DFT results

Within PBEsol, NaLiGe2Ta2O10 [C2] is found to have a calculated energy gap of 3.38 eV. Within AM05, W2MoN3 [P-6m2] (under biaxial strain of +2% in the (0001) plane) is found to have an average volume per atom of 10.2 Å^3/atom. Within PBE, ordered Hf0.5Zr0.5O2 [Pmmn] (uniaxial ε_[010] = +3%, ε⊥ = 0) is found to have a calculated direct gap Eg,dir of 4.047 eV. Within PET-OMat-S (machine-learned potential), cubic Ca2Sn [Fm-3m] is found to have an incompressibility of 31 GPa. Ba2ZrTiO6 [P4mm] (under biaxial strain of -2% in the (001) plane) was studied in PBE, where its lattice parameter along the a axis equals 5.694 Å, its lattice constant c equals 4.336 Å, its theoretical density equals 6.021 g/cm³, its ⟨dNN⟩ equals 2.134 Å, its min. O–1NN distance equals 1.803 Å and its distance from oxygen to the furthest atom in its first coordination sphere equals 2.236 Å. Within PBEsol+D3(BJ), clinopyroxene CaMgSi2O6 is found to have a calculated direct gap Eg,dir of 5.149 eV. Within r2SCAN, Ba3ZrSn2O9 [P4/mmm] is found to have an effective mass of electrons of 0.28 mₑ. TiW2NbSi4 [Pmm2] (+2% uniaxial strain along [010], other dimensions held) was studied in rev-vdW-DF2, where its calculated energy gap equals 0.00 eV. Li4Fe4As3Bi [P4mm] (FM) was studied in PBEsol, where its formation energy equals -0.32 eV/atom. Mg2PtPd [Fm-3m] was studied in PBE, where its formation energy equals -0.80 eV/atom. Sr3Hf2ZrO9 [P4/mmm] (under biaxial strain of -3% in the (001) plane) was studied in SevenNet-l3i5 (machine-learned potential), where its elastic strain energy equals 33.09 meV atom⁻¹ and its direction-averaged in-plane stress σip (positive for tension) equals -13.11 GPa. Within mBJ, Zn5S4Se [I-4m2] (+2.4% biaxial strain in the (001) plane) is found to have a direction-averaged hole mass mh (harmonic mean) of 0.644 mₑ. ordered Sc0.5In0.5N [Cm] was studied in r2SCAN (remark: doubtful: it includes the strain energy of another functional's geometry), where its formation energy equals -1.04 eV/atom. CuPt-ordered GaP0.5As0.5 was studied in B3LYP (remark: doubtful: it includes the strain energy of another functional's geometry), where its energy difference ΔE with respect to the P-4m2 ordered configuration equals 1.487 meV atom⁻¹. Within MACE-MPA-0 (machine-learned potential), CrMn5GaGe [Amm2] (remark: doubtful: it relaxed to a cell whose proportions differ from the given one's by over 8%) is found to have a lowest zone-center optical phonon frequency (negative if imaginary) of 79.42 1/cm. tetrataenite (NiFe) was studied in PBEsol, where its net magnetic moment μ equals 1.58 μ_B/atom. When Fe0.5Ni0.5 (alloy, Fm-3m) is measured, the saturation moment per atom is 1.69 μB (experimental value quoted from Swartzendruber et al.). In4PAs2Sb [Cm] (under biaxial strain of -2.25% in the (001) plane) was studied in revPBE+D3(BJ), where its average volume per atom equals 28.3 Å^3/atom. Within PBE, ScIn2GaO6 [R3] is found to have an incompressibility of 164 GPa. CaCoCO2 [P4/mmm] was studied in PBEsol, where its net magnetic moment μ equals 0.13 μ_B/atom. CoFe [Pm-3m] was studied in AM05, where its average volume per atom equals 10.9 Å^3/atom. When it is measured, the volume is 11.66 Å³/atom (diffraction). Li3Cu3PAs [P3m1] (+2% uniaxial strain along [1-100], other dimensions held) was studied in PBEsol, where its N(E) within ~0.2 eV of EF equals 0.059 states/eV per atom, its elastic strain energy equals 1.571 meV atom⁻¹ and its uniaxial stress (+ tensile, − compressive) equals 1.764 GPa. MoSTe [R3m] was studied in LDA (remark: doubtful: the gap is so narrow that the bands may be inverted), where its effective mass of electrons equals 0.58 mₑ. K2SeO [P63mc] was studied in LDA (remark: doubtful), where its lattice constant c equals 9.680 Å. W2TaMoP4 [P-6m2] was studied in PBE, where its formation energy equals -0.61 eV/atom. YSc2In3N6 [P3m1] was studied in PET-MAD-S 1.6 (machine-learned potential), where its single-crystal elastic constant C44 equals 92.13 GPa, its Poisson's ratio νH in the Hill approximation equals 0.247, its polycrystalline longitudinal sound velocity equals 6.962 km/s, its transverse sound velocity vt of the polycrystalline aggregate equals 4.035 km/s and its Debye temperature (elastic) equals 575.4 K. CdZnSn4O10 [Amm2] (under biaxial strain of -1% in the (010) plane) was studied in r2SCAN, where its distance from cadmium to the furthest atom in its first coordination sphere equals 2.438 Å and its out-of-plane strain normal to (010) equals 0.997 %. Within SevenNet-l3i5+D3(BJ) (machine-learned potential), AlNO4 [I-4] is found to have a formation energy of -1.07 eV/atom. MgGaCH [P4/mmm] was studied in PBE, where its formation energy equals 0.53 eV/atom. PtPb2 [I4/mmm] was studied in PBE, where its N(E) within ~0.2 eV of EF equals 0.605 states/eV per atom and its Fermi-surface average of vF equals 7.503 10⁵ m/s. Within RPBE, K2Li3GaO4 [P21/c] (+1.6% biaxial strain in (001), no Poisson relaxation) is found to have a calculated direct gap Eg,dir of 3.471 eV. KSrZrNbO6 [P42/mmc] was studied in LDA (remark: doubtful: it includes the strain energy of another functional's geometry), where its formation energy equals -3.46 eV/atom. Within PW91, Li2Be2CTe [P4mm] is found to have a formation energy of -0.10 eV/atom.